Calculated properties

Within SevenNet-0+D3(BJ) (machine-learned potential), YScGaN3 (P3m1) is found to have an atomic volume of 11.7 Å³ per atom.
Within r²SCAN, orthorhombic CoPdPAs (Pmm2) is found to have an atomic volume of 14.5 Å³ per atom.
monoclinic In₆TeSe₂S₃ (Cm) (-3.6% uniaxial strain parallel to [100]) was studied in PET-MAD-S 1.6+D3(BJ) (machine-learned potential), where its atomic volume equals 28.4 Å³ per atom.
Within rev-vdW-DF2, GeHfCSn (R3m) is found to have an atomic volume of 20.9 Å³ per atom.
Within PBE, hexagonal Be₂YN₂Cl (P6̄m2) is found to have an atomic volume of 11.9 Å³ per atom.
orthorhombic CuZn₃Sn₂ (Pmm2) ((100) biaxial strain, ε = +1.5%) was studied in PBEsol, where its atomic volume equals 19.0 Å³ per atom.
spinel MnIn₂O₄ was studied in r²SCAN, where its atomic volume equals 13.2 Å³ per atom.
Within MACE-MPA-0 (machine-learned potential), tetragonal Rb₂AgSbI₆ (P4/mmm) is found to have an atomic volume of 45.0 Å³ per atom.
Within PBE, SnGe (P2/c) is found to have an atomic volume of 23.9 Å³ per atom.
Within PBE, A15 Mo3Ga (Pm-3n) is found to have an atomic volume of 15.3 Å³ per atom. As measured, it has a volume of 15.06 Å³/atom (65 K, diffraction).
Within Vashishta (force field), InP is found to have an atomic volume of 25.3 Å³ per atom. When it is measured, the volume is 25.03 Å³/atom (diffraction).
Within PBEsol, tetragonal La₃In₄Cl (I4/mcm) ((100) biaxial strain, ε = -4.5%) is found to have an atomic volume of 25.4 Å³ per atom.
Within r²SCAN, NbAs (I41md) (+3% uniaxial strain along [100]) is found to have an atomic volume of 17.7 Å³ per atom. In experiments on unstrained NbAs (I41md), the volume is 17.39 Å³/atom (diffraction).
cubic KNbO₃ (Pm3̄m) ((001) biaxial strain, ε = +2%) was studied in PBEsol, where its atomic volume equals 13.1 Å³ per atom. In experiments on unstrained KNbO3 (P4mm), the volume is 12.98 Å³/atom (diffraction).
Within PBE+D3(BJ), rhombohedral Li₃SI (R3) is found to have an atomic volume of 20.1 Å³ per atom.
LaFeNi4 (P-6m2) (+2.25% biaxial strain in the (0001) plane) was studied in MACE-MPA-0 (machine-learned potential), where its atomic volume equals 15.1 Å³ per atom.
anti-NiAs-type NbN (at 15 GPa) was studied in PBEsol, where its atomic volume equals 10.0 Å³ per atom. Experimentally, NbN (P63/mmc) at ambient pressure has a volume of 10.55 Å³/atom (diffraction).
In6GaAlN8 (Pm) was studied in PBEsol, where its atomic volume equals 14.3 Å³ per atom.
InAlO3 (P63/mmc) (at 3 GPa) was studied in PET-OMat-S+D3(BJ) (machine-learned potential), where its atomic volume equals 10.9 Å³ per atom.
Ge2SeTe (Cm) (+0.75% uniaxial strain along [010]) was studied in r²SCAN, where its atomic volume equals 26.1 Å³ per atom.
tetragonal SrTiO3 (I4/mcm) was studied in rigid-ion Morse (force field) (remark: doubtful), where its atomic volume equals 12.1 Å³ per atom. Measurements on it find a volume of 11.84 Å³/atom (diffraction).
Within LDA, wurtzite GaAs (P63mc) is found to have an atomic volume of 22.2 Å³ per atom. Measurements on GaAs (F-43m) find a volume of 22.59 Å³/atom (diffraction).
hexagonal Hf (P6/mmm) was studied in PBE, where its atomic volume equals 22.2 Å³ per atom. In experiments on Hf (P63/mmc), the volume is 22.38 Å³/atom (diffraction).
Within PBEsol, triclinic Na₄CuPdF₈ (P1̄) ((100) biaxial strain, ε = -0.8%) is found to have an atomic volume of 12.7 Å³ per atom.
Within PBE+D3(BJ), Ruddlesden–Popper Sr₃Co₂O₅Cl₂ is found to have an atomic volume of 14.8 Å³ per atom. Experiment gives it a volume of 15.33 Å³/atom (diffraction).
cubic AuCl (Fm3̄m) was studied in MS2, where its atomic volume equals 21.2 Å³ per atom.
Within PET-OMat-S (machine-learned potential), Ca2HgSb (Fm-3m) is found to have an atomic volume of 28.2 Å³ per atom.
hexagonal TiNbVN₃ (P6̄m2) (P6̄m2 configuration, 0% heteroatomic pairs) was studied in PET-OMat-S (machine-learned potential), where its atomic volume equals 9.9 Å³ per atom.
Within LAK, HfSnSi2O8 (Immm) is found to have an atomic volume of 10.1 Å³ per atom.
orthorhombic Sr₂ZrTiO₆ (Pmm2) was studied in PBE, where its atomic volume equals 13.7 Å³ per atom.
trigonal Cs₂MnCuI₆ (P3̄m1) was studied in PBE, where its atomic volume equals 40.3 Å³ per atom.
Within GFN1-xTB (tight binding), monoclinic Mo₂S₃ (P2₁/m) ((100) biaxial strain, ε = -2.4%) (remark: doubtful: it relaxed to a cell whose proportions differ from the given one's by over 8%) is found to have an atomic volume of 18.2 Å³ per atom. In the lab, unstrained Mo2S3 (P21/m) shows a volume of 16.48 Å³/atom (diffraction).